DFT results

## BeCd3Se2Te2 in Pmm2, No. 25
WC results
remark: doubtful: it includes the strain energy of another functional's geometry
enthalpy of formation: -0.42 eV/atom

## hcp Ta
MACE-MPA-0 (machine-learned potential) results
average volume per atom: 18.6 A^3/atom
measured: Ta (P-421m): volume 18.44 Å³/atom (295 K, diffraction)

## WSn2PtS8 in P2/m, No. 10
r2SCAN+rVV10 results
density: 5.754 g cm⁻³
mean nearest-neighbour distance: 2.478 Å
a: 6.264 Å
unit cell dimension b: 3.545 Å
c lattice constant: 11.34 Å
cell angle beta (conventional cell): 90.54 deg

## GeSbTe3 in R3m, No. 160, biaxial ε_∥ = +4.5%, (0001) plane
r2SCAN+rVV10 results
a: 4.281 Å
c lattice constant: 28.77 Å
density: 6.296 g cm⁻³
mean nearest-neighbour distance: 2.975 Å
smallest first-neighbour distance of germanium: 2.860 Å
d_max from Ge to its first coordination shell: 3.104 Å

## ordered CdSe0.625S0.125Te0.25 in F222, No. 22
HSE06 hybrid DFT results
computed bandgap energy: 0.00 eV

## ZnV2O4 in I41/amd, +3% biaxial strain in the (100) plane, other dimensions held
BEEF-vdW results
total magnetic moment per atom: 0.00 μ_B/atom

## Y3Pd2Ga7 in R-3m, No. 166
GGA-PBEsol results
density of electronic states g(E) within roughly 0.4 eV on either side of the Fermi level: 0.439 states/eV per atom

## MgSiS3 in C2/c, No. 15
r2SCAN meta-GGA results
computed minimum direct energy gap: 2.572 eV